First-principles data

1. AlB2-type CrB2 [P6/mmm], biaxially strained by +1% in the (0001) plane: HSE06 theoretical VBM–CBM gap 0.00 eV; vs observed: unstrained CrB2 (P6/mmm): band gap = 0 eV (a metal, no gap)
2. MgLaIrGe2 [I-4m2], ε_[001] = +3.6%, uniaxial: BLYP theoretical VBM–CBM gap 0.00 eV
3. MgGa2Se3Te [C2]: PBEsol theoretical VBM–CBM gap 1.34 eV
4. Sn5Si10C [P3m1]: optB88-vdW theoretical VBM–CBM gap 0.00 eV
5. Pb6SiO8 [F-43m]: B3LYP theoretical VBM–CBM gap 3.63 eV
6. Ga7AlTeSe7 [P3m1], pressurized to 2 GPa: evGW0@PBEsol theoretical VBM–CBM gap 1.33 eV
7. Ga2AlN2P [Imm2]: HSE06 theoretical VBM–CBM gap 1.14 eV
8. cyclododecasulfur (S), ε_biax = +2.4% in the (010) plane, all other strains zero: evGW0@r²SCAN theoretical VBM–CBM gap 3.98 eV; vs observed: unstrained S (Fddd): band gap = 2.65 eV (direct)
9. KInMo2O8 [P-3m1]: PBEsol theoretical VBM–CBM gap 4.13 eV
10. Zr2NbSe2Te4 [P3m1]: HSE06+D3(BJ) theoretical VBM–CBM gap 0.00 eV
11. LiNbN2 [R-3m]: HSE06 theoretical VBM–CBM gap 1.97 eV
12. Sc5Hf3C8 [R-3m], same cell size and shape as Sc5Hf3N8: HSE06 theoretical VBM–CBM gap 0.00 eV